We ran DFT (r2SCAN) on the (001) Ge1 Si1 Sn2 surface (P21/m) (20.9 Å thick hydrogen-passivated film) and found that its VBM depth below vacuum is 4.52 eV.

When Fe4 Pt1 Rh1 (P2/m) is calculated with SevenNet-l3i5 (machine-learned potential), the volume per atom is 12.9 Å³ per atom.

We ran HSE12s on WMo (P4/nmm) and found that its calculated E_gap is 0.00 eV.

We ran DFT (LDA) on the (101) Sn3 Y5 surface (I4/mcm) (d_slab = 8.1 Å) (remark: doubtful: it includes the strain energy of another functional's geometry) and found that its surface energy per unit area is 1.14 J m⁻².

We ran PET-OMAD-S (machine-learned potential) on the (11-20) Bi1 N2 S1 Ti4 surface (P-6m2) (d_slab = 4.8 Å) and found that its surface energy per unit area is 1.52 J m⁻².

When a two-dimensional structure of hafnium disulfide (R-3m) (3 ML) is calculated with r2SCAN+rVV10, the calculated E_gap is 1.44 eV. In experiments on bulk HfS2 (1T layered, P-3m1), the band gap is 2.0 eV.

We ran PET-OMat-S (machine-learned potential) on a gallium-for-cadmium substitution (Ga(Cd)) (next to 3 S and 1 Se) in Cd2 S5 Se1 Zn4 (Pm) (site fraction 1/4) and found that its substitutional energy is 0.71 eV.

We ran DFT (r2SCAN) on the (10-10) C5 N1 Nb6 surface (P-31m) (d_slab = 13.8 Å) and found that its surface energy per unit area is 3.44 J m⁻².